Computed values

When PbMg2H6 (P4/mmm, No. 123) is calculated with DFT (r2SCAN) (remark: doubtful), the hole effective mass (harmonic mean over directions) is 1.037 m_0.
We ran N12 on In3SeS (P2/m, No. 10) and found that its DOS within ~0.4 eV of E_F is 0.209 states/eV per atom and its formation energy referenced to the R-3m phases of In3Se2 and In3S2 is 5.684 meV atom⁻¹.
When Pt4AlGa3Ge4 (P-43m, No. 215) is calculated with r2SCAN+SOC, the formation enthalpy is -0.53 eV/atom.
We ran DFT (LDA) on SnS2 (R-3m, No. 166) and found that its theoretical band gap is 0.86 eV. Experimentally, SnS2 (P-3m1) has a band gap of 2.2 eV (n-type).
When ZnS (P3m1, No. 156) is calculated with DFT (r2SCAN), the cell volume per atom is 19.6 A^3/atom. When ZnS (4-layer polytype, P63mc) is measured, the volume is 19.81 Å³/atom (diffraction).
When TiMoCAs (P63mc, No. 186) is calculated with DFT (r2SCAN), the phonon-limited in-plane resistivity ρ_ab at 300 K is 39.40 μΩ·cm, the c-axis resistivity due to electron-phonon scattering at 300 K is 31.91 μΩ·cm, the EPC constant λ is 0.676 and the 300 K electron mean free path is 3.463 nm.
When CuBr3 (C2/m, No. 12) is calculated with DFT (LDA) (remark: doubtful: the cells may differ in a second way, such as a distortion that only some of them made, so their differences needn't come from the stated change; without LO-TO splitting), the top zone-centre optical mode is 230 cm-1.
When Sc2GaAl2N5 (R3m, No. 160) is calculated with DFT-PBEsol, the cell volume per atom is 9.7 A^3/atom.
We ran PET-OMat-S+D3(BJ) (machine-learned potential) on Na2CuRhCl6 (R3) (remark: doubtful: it relaxed to a cell whose proportions differ from the given one's by over 8%) and found that its G_VRH is 9.44 GPa, its VRH Young's modulus is 25.20 GPa, its elastic modulus C11 is 54.17 GPa, its elastic modulus C12 is 32.89 GPa, its elastic modulus C13 is 15.86 GPa and its elastic modulus C33 is 23.76 GPa.
When Tl2SnHg2Te4 (C2/m, No. 12) is calculated with DFT (r2SCAN), the m_e* is 0.20 m_0.
We ran HSE03 on CaNi (P63/mmc) and found that its cell volume per atom is 22.0 A^3/atom.
When Ca4Ga2Al (R-3m) is calculated with hybrid DFT (HSE06), the DOS within ~0.2 eV of E_F is 0.353 states/eV per atom.
We ran mBEEF on SrAg2P4 (I4/mmm, No. 139) (lattice parameters set to SrPd2P4 values) and found that its theoretical band gap is 0.00 eV.
When Na2LaScSeS3 (Pm, No. 6) (-1% (010) biaxial strain) is calculated with DFT (r2SCAN), the theoretical direct band gap is 2.225 eV.
When Ti5CrSe6 (P-31m, No. 162) is calculated with MACE-MPA-0 (machine-learned potential), the formation enthalpy is -0.94 eV/atom.
When Rb2Li2SSe (P4mm, No. 99) is calculated with RS-DDH, the theoretical direct band gap is 4.398 eV.
When MgLa2InN (P4/mmm) is calculated with DFT-PBEsol, the lattice parameter a is 5.086 Å, the unit cell dimension c is 4.484 Å, the density is 6.170 g cm⁻³ and the average distance from each atom to its closest neighbor is 2.592 Å.
We ran DFT-PBEsol on Zr2Mo3Ir (R-3m, No. 166) (+3% shear deformation between [11-20] and [1-100]) (remark: without LO-TO splitting) and found that its top zone-centre optical mode is 308 cm-1.
When rhombohedral Al4C3 (R-3m, No. 166) (-4.5% uniaxial strain parallel to [1-100]) is calculated with DFT (r2SCAN), the cell volume per atom is 11.1 A^3/atom. In experiments on unstrained Al4C3 (R-3m), the volume is 11.42 Å³/atom (diffraction).
When CaMg2In2N4 (Cm, No. 8) is calculated with DFT-PBEsol, the cell volume per atom is 14.3 A^3/atom.
When ordered RhGa0.25Al0.75 (P4/mmm, No. 123) is calculated with hybrid DFT (HSE06) (remark: doubtful: it includes the strain energy of another functional's geometry), the formation enthalpy is -1.25 eV/atom.
We ran hybrid DFT (HSE06) on Sc3Pt2In (P4/mmm) and found that its theoretical band gap is 0.00 eV.
When TaNbC (Fmmm) is calculated with MS1, the formation enthalpy is -0.12 eV/atom.
We ran SevenNet-l3i5 (machine-learned potential) on HfTiNbC3 (I4mm) and found that its cell volume per atom is 11.5 A^3/atom.